Crystal & Symmetry & System & Method & Remark & Result & experiment \\
\hline
CuAlCr$_{2}$Se$_{6}$ & R3, rhombohedral & - & DFT (PBEsol) & - & density 5.855 g/cm³; mean distance to the nearest neighbour 2.477 Å; lattice constant a 6.240 Å; lattice constant c 16.87 Å; mean distance from the Se site to its 3 nearest neighbours 2.493 Å & - \\
Ta$_{2}$MoHg & Fm-3m, cubic & - & DFT (PBEsol) & doubtful & density of states at the Fermi level 0.251 states/eV per atom; mean Fermi velocity 2.391 10⁵ m/s & - \\
Co3Pt2Ni3 & P-4m2 & -0.8% biaxial strain in the (001) plane & DFT-LDA & - & strain normal to the (001) plane 0.917 % & - \\
In$_{2}$AlP$_{2}$As & P3m1, trigonal & +1.5% biaxial strain in the (0001) plane & AM05 & - & mean electron effective mass 0.05 m_e & - \\
CuGaSSe & Cc, monoclinic & at 8 GPa & DFT (PBEsol) & - & volume 18.2 Å³/atom & - \\
hexagonal ZnTe & P6$_{3}$mc, hexagonal & - & PBE+D3(BJ) & - & volume 28.0 Å³/atom & volume 27.59 Å³/atom (diffraction) \\
greenockite (CdS) & - & +4.5% shear strain between [11-20] and [0001] & DFT (PBE) & - & hole mass (harmonic mean over directions) 0.342 m_e; energy relative to the unstrained cell 2.459 meV/atom; shear stress 0.671 GPa & unstrained CdS (P63mc): hole mass 0.8 m_e (300 K) \\
In$_{2}$NP & Pmc2$_{1}$, orthorhombic & - & PBE+D4 & - & elastic Debye temperature 309.5 K & - \\
TaSbO$_{5}$ & Cmcm, orthorhombic & - & CHGNet 0.3.0 (machine-learned potential) & without LO-TO splitting & highest zone-center phonon frequency 930 cm-1 & - \\
ScTaO4 & P21 & - & DFT (PBEsol) & without LO-TO splitting & highest zone-center phonon frequency 811 cm-1 & - \\
alpha-GeTe & - & - & PET-MAD-S 1.6 (machine-learned potential) & - & elastic constant C44 31.59 GPa & - \\
Rb$_{3}$Na$_{2}$Br$_{5}$ & I4/mmm, tetragonal & on the lattice of K3Na2Br5 & r2SCAN meta-GGA & - & computed band gap 4.80 eV & - \\
SrPbP & P-6m2 & - & AM05 & - & formation energy -0.42 eV/atom & - \\
AuCuV$_{2}$S$_{4}$ & P-6m2, hexagonal & - & DFT (PBE) & - & formation energy -0.61 eV/atom & - \\
CdHgSeTe & R3m, rhombohedral & - & DFT-LDA & - & volume 30.7 Å³/atom & - \\
CrNbO4 & Cmmm & spins alternating (010) planes & HSE06 hybrid DFT & - & largest spin moment on one atom 2.467 μB & - \\